When vacancy-ordered double perovskite rubidium hexabromotellurate (Fm-3m) is calculated with LAK, the atomic volume is 35.3 Å³ per atom. When orthorhombic lanthanum indate (Pnma) is calculated with SCAN, the atomic volume is 14.0 Å³ per atom. In experiments on it, the volume is 13.97 Å³/atom (295 K, diffraction).